Computed values

Calculations on Zr substituting for Y (site 1 of 3) in Y7Rh3 [P63mc] (1 in 28) with HSE06 hybrid DFT yield a DOS within ~0.4 eV of E_F of 0.888 states/eV per atom.

With r2SCAN+D3(BJ)-ATM, we obtain for As2 O6 Ra1 (10-11) [P-31m, No. 162] (10.4 Å thick film) an E_vac − E_CBM of 3.2 eV.

Calculations on a neutral Ti vacancy (site 2 of 2) in Ti4GaAlN2 [P-6m2] (32-atom cell, from the pure elements) with DFT (PBEsol) yield an energy of formation of 3.7 eV.

Calculations on ordered W0.25Mo0.75Se2 [P-6m2, No. 187] with r2SCAN+D3(BJ) yield a lattice parameter a of 3.301 Å and a c of 26.04 Å.

Calculations on the (100) surface of Cu2CdSiS4 [I-42m] (10.8 Å film) with r2SCAN meta-GGA yield an E_vac − E_CBM of 5.0 eV.

With DFT (PBEsol), we obtain for Cl-site Te (4-fold site) in Cl3 K1 Mg1 [P4/mbm, No. 127] (substituted fraction x = 1/24) a net magnetic moment of the simulation cell (spin only) of 1 Bohr magnetons and a highest spin magnetic moment among all atomic sites of 0.495 Bohr magnetons.

With r2SCAN+rVV10, we obtain for Au1 Ni1 Pd2 (110) [P4/mmm, No. 123] (7.9 Å thick film) a DOS within ~0.2 eV of E_F of 0.701 states/eV per atom, a degree of spin polarisation around E_F of -63.62 % and a highest spin magnetic moment among all atomic sites of 1.286 Bohr magnetons.

Calculations on ordered Sn0.5Ge0.5 [P63/mmc, No. 194] with r2SCAN meta-GGA yield an enthalpy of formation of 0.0 eV atom⁻¹.

Calculations on Se-site Cl (site 3 of 4) in ordered SnS1.2Se0.8 [Cm, No. 8] (substituted fraction x = 1/8) with r2SCAN+D3(BJ) yield a calculated widest DOS gap near the Fermi level E_F of 1.104 eV and a calculated highest occupied to lowest unoccupied eigenvalue gap of 0.000 eV. As measured, undoped SnS1.2Se0.8 (alloy, P-3m1) has a band gap of 1.71 eV (300 K, piezoreflectance).

Calculations on the (11-20) surface of CsRbLa2O4 [P-6m2] (9.3 Å film) with HSE06 hybrid DFT yield a calculated direct gap E_g,dir of 2.494 eV.

With DFT (PBEsol), we obtain for a (110) thin film of Ag1 Ni2 Si1 (~8 Å thick, indexed on the ordered crystal's axes, outermost Ag replaced by Zn) an average nearest-neighbor distance of 2.362 Å, a thickness excluding van der Waals radii of 5.947 Å and a shortest interatomic distance between a substituted site and the remainder of the film of 2.597 Å.

With HISS, we obtain for Mo-site Bi in epsilon-MoO3 (substituted fraction x = 1/8) a calculated widest DOS gap near the Fermi level E_F of 3.359 eV, a calculated highest occupied to lowest unoccupied eigenvalue gap of 3.359 eV, a net magnetic moment of the simulation cell (spin only) of 1 Bohr magnetons and a highest spin magnetic moment among all atomic sites of 0.918 Bohr magnetons. In experiments on undoped MoO3 (orthorhombic alpha-MoO3, Pnma), the band gap is 3.2 eV.

With r2SCAN meta-GGA, we obtain for Co6 Mn1 V1 [Amm2, No. 38] a DOS within ~0.4 eV of E_F of 1.232 states/eV per atom.

Calculations on a (001) film of Fe2Pt (about 11 Å thick, with Ni for the outermost Fe) with HSE06 hybrid DFT yield a magnetic moment of 1.9 μ_B/atom.

With HSE06 hybrid DFT, we obtain for the (10-10) surface of Zr3PdAu2Zn3 [P-62m] (19.3 Å film) (remark: doubtful: it includes the strain energy of another functional's geometry) a surface energy γ of 1.9 J/m2.

Calculations on an isolated sheet of Hf1 S2 Se2 Ta1 [C2/m, No. 12] (layer count 1) with MS0 yield a calculated band-gap energy of 0.0 eV.